DFT results

LaPt₄Al₃ in #166 by HISS -> theoretical bandgap energy 0.00 eV
Ca₄NPTe in #63, with the lattice vectors of Ca₄NAsTe by DD-r²SCANH -> theoretical bandgap energy 1.90 eV
Pb₂ScNbO₆ in #123 by HSE06 hybrid DFT -> theoretical bandgap energy 2.46 eV; vs experiment: Pb2ScNbO6 (alloy, Pm-3m): band gap = 3.2 eV (optical absorption edge)
NaLiIn₂Te₄ in #82, shear strain of +1.5% between the [001] and [100] directions by DFT (PBEsol) -> theoretical bandgap energy 1.37 eV
Ti₄Co₃Cu in #47, shear strain of +4.5% between the [100] and [010] directions by vdW-DF2 -> theoretical bandgap energy 0.00 eV
LaAg₂Al₂ in #139, under 3 GPa by AM05 -> theoretical bandgap energy 0.00 eV
GaScIn₂N₄ in #65 by GW (G0W0 from HSE06) -> theoretical bandgap energy 2.00 eV
BeHg₂Te₃ in #36 by B1WC -> theoretical bandgap energy 1.23 eV
Ni₅Al₃ in #65, +2% biaxial strain parallel to (100) by OFR2 -> theoretical bandgap energy 0.00 eV
In₂C₃N₆ in #12, with the lattice vectors of Y₂C₃N₆ by HLE17 -> theoretical bandgap energy 0.63 eV
antifluorite Mg₂C, (001) biaxial strain, ε_∥ = +3%, ε_⊥ = 0 by DFT (PBEsol) -> theoretical bandgap energy 0.54 eV
CdInPSe in #160 by SCAN0 -> theoretical bandgap energy 2.13 eV